- OsIr₃Al₄ in I4/mmm: r²SCAN magnetic moment per atom 0.00 μB/atom
- Sr₄Y₆Pt₇Si₃ in Amm2, treated as non-magnetic: r2SCAN+rVV10 volumetric mass density 8.22 g/cm^3, cohesive energy 5.54 eV per atom, total DOS at the Fermi energy 0.455 per eV per atom
- Li₂UO₄ (lithium uranate) in Cmce: r²SCAN mean atomic volume 11.9 Å³ per atom [lab value: Li2UO4 (Pnma): volume 11.73 Å³/atom (diffraction)]
- Li₃MgAlTe₄ in Pnma, Sb substitutional on Te: r2SCAN, against HSE06's band edges acceptor CTL w.r.t. VBM 0.95 eV, trap depth of the deepest defect level, relative to the nearest band edge 0.95 eV
- Ce₂Th₃N₆H₂ in R-3m: r2SCAN+rVV10 enthalpy of formation -1.58 eV per atom
- Na3VO4 in Fmm2, no spin: r2SCAN+U enthalpy of formation -2.24 eV per atom [lab value: Na3VO4 (phase not stated): formation enthalpy -420.2 kcal/mol (298 K)]
- RbLaV₂O₇ in Amm2: HSE computed min. direct gap 3.02 eV
- LaRu₂RhB₂ in Cmmm: r²SCAN magnetic moment per atom 0.00 μB/atom
- beryllium-doped GaAs with a dopant concentration of 10^18.7 cm⁻³, grown at 600 °C and anion share 0.7: VASP (PBEsol with hybrid band edges) log10 of the p-type carrier density in 1/cm³ 18.70, thermal ionisation energy of the acceptor 0.0202 eV, log10 of the compensating charge density in cm⁻³ 15.18, supersaturation Δμ -0.401 eV
- Li₂Si₂O₅ (lithium disilicate) in Ccc2: r²SCAN volumetric mass density 2.46 g/cm^3, formation energy with respect to competing phases -2 meV/atom, cohesive energy 5.80 eV per atom [lab value: density 2.454 g/cm³ (orthorhombic)]
- Cu2O, doped with 10^16 cm⁻³ Ca, grown at 875 °C with anion share 0.95 and 10^0 bar of hydrogen, annealed at 875 °C: VASP (PBEsol) (remark: hydrogen from H2 or its compound with the anion, whichever gives it the lower chemical potential; in holes, at the solubility limit) log10 of the doping limit in cm⁻³ 20.61
- PaGeTe in P4/nmm: r²SCAN volumetric mass density 9.34 g/cm^3, formation energy with respect to competing phases 71 meV/atom, cohesive energy 4.95 eV per atom, total DOS at the Fermi energy 0.85 per eV per atom
- Fe2Al in P-3m1: r²SCAN magnetic moment per atom 1.59 μB/atom
- TiVSi₃Sb in Cmcm: a learned potential, on a structure that the potential relaxed and DFT didn't V_MLIP (MLIP-relaxed geometry, not DFT-relaxed) 15.19 Å³ per atom, MLFF formation energy E_form of the MLFF-optimised structure without DFT re-optimisation -0.401 eV per atom, MLIP energy above competing phases (MLIP-relaxed structure, no DFT relaxation) 55 meV/atom
- niobium-doped MoSe₂ with a dopant concentration of 10^20.6 cm⁻³, grown at 1100 °C and anion share 0.8: HSE06 defect energies with mass action log10 of the p-type carrier density in 1/cm³ 20.60, base-10 logarithm of the equilibrium solubility in cm⁻³ 20.92, supersaturation Δμ -0.211 eV
- ThPt in Pm-3m: GGA-PBE computed energy band gap 0.00 eV [lab value: ThPt (B_f, Cmcm): band gap 0 eV (a metal, no gap)]
- niobium-doped MoS₂ with a dopant concentration of 10^19 cm⁻³, grown at 475 °C and anion share 0.1: our DFT code (r2SCAN) log10 of the p-type carrier density in 1/cm³ 18.46, thermal ionisation energy of the acceptor 0.0980 eV, supersaturation Δμ -0.186 eV
- Ca₃MgV₂O₉ in C2/c: r²SCAN volumetric mass density 3.90 g/cm^3, formation energy with respect to competing phases 57 meV/atom, cohesive energy 5.86 eV per atom
- GaSb, doped with 10^19.56 cm⁻³ Zn, grown at 550 °C with anion share 0.75 and 10^−1 bar of hydrogen, annealed at 400 °C: HSE (33% exact exchange) defect energies in mass action log10 of the p-type carrier density in 1/cm³ 19.56, log10 of the compensating charge density in cm⁻³ 15.01, supersaturation Δμ -0.426 eV
- AlGa₂InSb₄ under +2% strain: golden rule on k·p from HSE with spin-orbit coupling, exact exchange interpolated by composition radiative B coefficient 1.12 10⁻¹⁰ cm³/s
- CuNbMoS4 in Pmm2: r²SCAN mean atomic volume 19.3 Å³ per atom
- Si: silicon with 2 O added, structure da7212: our DFT code (PBEsol) E − E_initial -0.11 eV
- orthorhombic sodium tantalate in Pnma: G0W0 from r2SCAN (with r2SCAN's spin-orbit coupling added) computed smallest direct gap from G0W0 with spin-orbit coupling 4.50 eV, computed offset of the smallest direct gap above the band gap in G0W0 with SOC 0.00 eV
- CoPtGa₃ in P3m1: r²SCAN volumetric mass density 10.39 g/cm^3, formation energy with respect to competing phases 69 meV/atom, cohesive energy 4.17 eV per atom, total DOS at the Fermi energy 0.45 per eV per atom
- CsMgF₃ (cesium magnesium fluoride) in R-3m: r2SCAN+rVV10 volumetric mass density 4.23 g/cm^3, formation energy with respect to competing phases 83 meV/atom, cohesive energy 4.52 eV per atom
- LiSr₂CuO₄ in I4/mmm: r²SCAN shear modulus of elasticity 54 GPa, E 137 GPa
- CaPd2Ge2 in I4/mmm: r2SCAN+rVV10 mean atomic volume 18.5 Å³ per atom
- CsSrY2Te4 in R-3m, (0001) surface: GGA-PBE surface energy 0.27 J/m²
- KPbF₃ in R3c, element: F, temperature: 800, vacancies: 0: PET-MAD corrected by r2SCAN, by classical dynamics log₁₀ of the MD-simulated 800 K F self-diffusivity D* (defect-free lattice, DFT-corrected machine-learning potential, may be an upper limit) -4.89 cm²/s, log σ_ion (or upper bound) for F in the ideal lattice at T = 800 K 0.02 log₁₀ of S/cm, activation energy of fluorine self-diffusion in the defect-free crystal from molecular dynamics with a DFT-corrected interatomic potential 0.26 eV
- Cs₂SnCl₄ in Fmm2: HSE computed min. direct gap 2.50 eV
- Sn dopant in Al₃₂Ga₁₄B₂N₄₈: VASP (PBEsol, Makov-Payne) depth of the (+1/−1) charge-state transition level -0.163 eV, effective U 0.431 eV, energy for optical ionization 1.19 eV
- Th₂N₂Te in I4/mmm: r2SCAN+rVV10 magnetic moment per atom 0.00 μB/atom